First-principles data

Within GGA-PBEsol, HfSiO4 (Cmmm) (+3% shear strain between [010] and [100]) (remark: without LO-TO splitting) is found to have an ω_max(Γ) of 852 1/cm. As measured, unstrained HfSiO4 (I41/amd) has a highest zone-centre phonon of 1018 cm⁻¹ (Raman spectroscopy).
Within PET-MAD-S 1.6 (machine-learned potential), Cd3Zn3S4Se2 (P3m1) (-3% biaxial strain in the (0001) plane, other dimensions held) is found to have an energy relative to the unstrained structure of 18.89 meV per atom and an average in-plane stress (tensile positive) of -4.556 GPa.
Sr2RuNbO6 (I4/m) (+1.5% biaxial strain in the (001) plane, other dimensions held) was studied in r²SCAN, where its DOS within ~0.2 eV of E_F equals 0.300 states/eV per atom, its spin polarization near the Fermi level equals -99.88 % and its highest spin moment of any atom equals 0.627 μB.
SnNiPF (P4/mmm) (at 8 GPa) was studied in PET-OMat-S (machine-learned potential), where its volume per atom equals 16 Å³ per atom.
Within MS2, AlYO3 (P3m1) is found to have a m_e* of 0.38 mₑ.
BiPTa2O4Te4 (Cm) was studied in LAK (remark: doubtful), where its harmonic average of the effective mass of holes over crystal directions equals 0.302 mₑ.
Within GGA-PBE, TiTaN (Cmmm) is found to have a cell length a of 7.009 angstrom, a cell parameter along the b axis of 7.248 angstrom, a cell length c of 3.073 angstrom, a density ρ of 10.33 g/cm3, an average nearest-neighbor distance ⟨d_NN⟩ of 2.083 angstrom and a shortest Ta nearest-neighbour distance of 2.092 angstrom.
Within PET-OMat-S (machine-learned potential), IrNi7Si8 (Cm) is found to have a volume per atom of 12 Å³ per atom.
BaNi2PAs (I4mm) (+1% biaxial strain in the (001) plane, other dimensions held) was studied in GGA-PBEsol, where its average nearest-neighbor distance ⟨d_NN⟩ equals 2.486 angstrom, its shortest Ni nearest-neighbour distance equals 2.233 angstrom and its maximum distance from Ni to its first-shell neighbors equals 2.341 angstrom.
Within GGA-PBE, MgFeO2 (Pmmm) is found to have a highest spin moment of any atom of 3.273 μB.
LaCuAsCl (R3m) was studied in GGA-PBE, where its formation energy equals -0.9 eV atom⁻¹.
Al3As2Sb (Imm2) (-1% biaxial strain in the (001) plane) was studied in GGA-PBEsol (remark: doubtful), where its static ε_r equals 12.